{"compound": "Mg2SnTe2Se2", "space_group": "P2, No. 3", "system": "at 6 GPa", "method": "DFT (r2SCAN)", "mean atomic volume [Å^3/atom]": 27.4}
{"compound": "Sr2H3Br", "space_group": "P-3m1, No. 164", "method": "BLYP", "mean atomic volume [Å^3/atom]": 19.3}
{"compound": "magnesium peroxide", "space_group": "Immm, No. 71", "method": "HISS", "mean atomic volume [Å^3/atom]": 9.4}
{"compound": "BaSr2Ca3Mg6", "space_group": "C2/m, No. 12", "method": "DFT (PBEsol)", "mean atomic volume [Å^3/atom]": 33.3}
{"compound": "Y4Te5Se3", "space_group": "Fmm2, No. 42", "method": "DFT (PBEsol)", "mean atomic volume [Å^3/atom]": 25.7}
{"compound": "lead(II) telluride", "space_group": "P63/mmc, No. 194", "system": "uniaxially strained by +0.8% along [11-20]", "method": "MS2", "mean atomic volume [Å^3/atom]": 34.1, "expt.": "unstrained PbTe (Fm-3m): volume = 33.36 Å³/atom (120 K, diffraction)"}
{"compound": "Hg3Ga3Te2SeI3", "space_group": "P31m", "method": "HSE06+D3", "mean atomic volume [Å^3/atom]": 32.7}
{"compound": "Sr5SSe4", "space_group": "I4/mmm, No. 139", "system": "at 3 GPa", "method": "MACE-MPA-0 (machine-learned potential)", "mean atomic volume [Å^3/atom]": 28.8}
{"compound": "LiSr2AgO4", "space_group": "P4/mmm, No. 123", "method": "AM05", "mean atomic volume [Å^3/atom]": 13.9}
{"compound": "HPbSI", "space_group": "C2/m, No. 12", "method": "optB86b-vdW", "mean atomic volume [Å^3/atom]": 25.5}
{"compound": "ScTaN2O", "space_group": "Ima2, No. 46", "method": "DFT (r2SCAN)", "mean atomic volume [Å^3/atom]": 11.7}
{"compound": "Y3Cd2Ag", "space_group": "P4/mmm, No. 123", "method": "DFT (r2SCAN)", "mean atomic volume [Å^3/atom]": 25.3}